According to DFT-PBE, the (10-10) surface of NiPd5 [P-3m1, #164] (t_film = 7.2 Å) has an electron work function of 4.95 eV. According to WC, a neutral Zr vacancy in ZrMoN2 [P-6m2] (36-atom cell, from the pure elements) (remark: doubtful: it includes the strain energy of another functional's geometry) has a defect formation enthalpy ΔHf of 1.53 eV. At the DFT-PBE level, Zr3HfC4 [Pm-3m, #221] shows a density of states N(E) averaged over approximately EF ± 0.4 eV of 0.157 states/eV per atom. At the DFT (LDA) level, the (1 0 0) surface of RuMoN2 [Pnnm, #58] (t_film = 7.4 Å) shows an electron work function of 5.10 eV. According to PET-MAD-S 1.6 (machine-learned potential), AlIn3Ga2P2Sb4 [C2] has a V/N of 28.7 Å³/atom. In experiments on MgSiN2 (Pna21), the band gap is 5.6 eV (X-ray emission and absorption). At the DFT-r2SCAN level, MgSiN2 [R3m, #160] shows a computed energy band gap of 1.92 eV. According to DFT-PBEsol, a neutral native tin interstitial in Sn2Ag3Li3 [Pmm2, #25] ((001) biaxial strain ε = -1% (indexed on the ordered crystal's axes), 32 atoms per cell) has a density of states N(E) averaged over approximately EF ± 0.4 eV of 0.242 states/eV per atom. At the rev-vdW-DF2 level, a sheet of Hf2SSe3 [Pm] (3 layers) (remark: doubtful) shows an electron affinity χ of 5.36 eV. According to DFT-PBEsol, AlSc3N4 [R-3m, #166] has a lattice constant a of 3.096 Å and a c of 30.16 Å. According to DFT-r2SCAN, Sb substituting for Zr in HfTiZr2O8 [C222] (1 in 6) has a total magnetic moment per cell of 1 Bohr magnetons and a maximum spin magnetic moment on a single atom of 0.185 Bohr magnetons. In experiments on the (110) surface of InP (F-43m), the ionisation energy is 5.69 eV ((110) face, photothreshold). At the DFT (LDA) level, the (110) surface of zinc-blende InP [F-43m] (6.3 Å film) shows an ionization energy of 5.41 eV. According to DFT (LDA), NbTiSi4 [F222, #22] has a density of states N(E) averaged over approximately EF ± 0.2 eV of 0.256 states/eV per atom. At the optB88-vdW level, a neutral vacant platinum site (site 1 of 5) in Pt5S4Se6 [P1, #1] (pure-element reservoirs, 30-atom supercell) (remark: doubtful: it includes the strain energy of another functional's geometry) shows a defect formation enthalpy ΔHf of 2.56 eV. According to PBE+D3(BJ), a two-dimensional crystal of GaInSSe [R3m, #160] (3 monolayers) (remark: doubtful) has an ionization energy of 5.69 eV. According to vdW-DF-cx, an arsenic dopant on a sulfur site (next to 3 Ta) in TaWS4 [P-6m2, #187] (on 1 of 16 sublattice sites) has a density of states N(E) averaged over approximately EF ± 0.4 eV of 0.365 states/eV per atom. When Ni0.75Pt0.25 (alloy) is measured, the saturation moment per atom is 0.44 μB. At the LDA (VWN) level, Ni3Pt [Cmmm, #65] (remark: doubtful) shows a net spin moment of 0.55 μB per atom. According to DFT-PBE, the (11-20) surface of A-type Y2O3 (t_film = 5.5 Å) has a nearest-neighbor distance averaged over all atoms of 2.186 Å, a film thickness measured between the outermost atomic centers of 3.933 Å and a minimum nearest-neighbour distance of 2.097 Å. At the DFT-PBE level, the (1 1 1) surface of L12 NiPt3 (t_film = 6.7 Å) (remark: not the ground state) shows a net spin moment of 0.44 μB per atom. Experiment gives Ba5Si3 (P4/ncc) a formation enthalpy of -339 kJ/mol (give or take 0.054, by Knudsen effusion). At the DFT-r2SCAN level, Ba5Si3 [P4/ncc, #130] shows an enthalpy of formation of -0.46 eV atom⁻¹. According to DFT-PBE, Al2CuRu [P4/mmm, #123] has a V/N of 13.5 Å³/atom. According to PET-MAD-S 1.6 (machine-learned potential), Sn2SeS3 [P1] has a V/N of 29.1 Å³/atom. According to DFT-HSE06, a two-dimensional crystal of 1T-CrTe2 [P-3m1, #164] (3 monolayers) has a computed energy band gap of 0.00 eV. According to MACE-MPA-0 (machine-learned potential), TiScLa2O6 [I4/m, #87] has a highest Gamma-point phonon wavenumber of the calculated cell of 621.7 cm-1. According to DFT-PBEsol, the (1 0 0) surface of ZrSiTe [P4/nmm, #129] (t_film = 5.5 Å) has a nearest-neighbor distance averaged over all atoms of 2.727 Å, a film thickness measured between the outermost atomic centers of 4.152 Å and a minimum nearest-neighbour distance of 2.463 Å. According to WC, Pb4Au [Ccce, #68] has a computed energy band gap of 0.00 eV. At the DFT-r2SCAN level, the (0 1 0) surface of InSc3YN5 [Imm2, #44] (t_film = 9.2 Å) (remark: doubtful: it includes the strain energy of another functional's geometry) shows a surface energy of 1.12 J m-2. Measurements on HfO2 (phase not stated) find an electron affinity of 2.5 eV. According to DFT-r2SCAN, the (0 0 1) surface of rutile HfO2 (t_film = 8.0 Å) has an electron affinity χ of 1.67 eV. Measurements on MnCu2SiS4 (Pmn21) find a density of 3.74 g/cm³ (orthorhombic, calculated from X-ray cell) and a = 7.526, b = 6.424, c = 6.182 Å (2 K, neutron powder diffraction, on the paper's own axes). According to DFT-r2SCAN, wurtzite-stannite MnCu2SiS4 has a ρ of 3.819 g cm⁻³, a nearest-neighbor distance averaged over all atoms of 2.210 Å, a lattice constant a of 7.489 Å, a unit-cell edge length b of 6.379 Å, a c of 6.158 Å and an average bond length from Si to its 4 closest atoms of 2.142 Å. According to PBE0@PBE, a two-dimensional crystal of MoWSTe3 [Pmc21, #26] (1L) has a computed Eg^dir of 2.320 eV. At the PET-OMat-S (machine-learned potential) level, TaNbN2 [P-6m2] shows a Voigt–Reuss–Hill shear modulus of 178.4 GPa, a VRH-averaged elastic modulus E of 455.1 GPa, an elastic constant C11 of 565.5 GPa, an elastic constant C12 of 237.1 GPa, an elastic constant C13 of 207.3 GPa and an elastic constant C33 of 607.7 GPa. At the DFT-PBE level, a tin dopant on an aluminum site in AlSc4N5 [R-3m, #166] (on 1 of 4 sublattice sites) shows a computed largest spacing between adjacent energy levels near the Fermi level of 0.277 eV and a computed occupied-unoccupied gap of 0.000 eV. At the DFT-PBEsol level, AgCo [R-3m, #166] shows a lattice constant a of 2.671 Å and a c of 13.33 Å.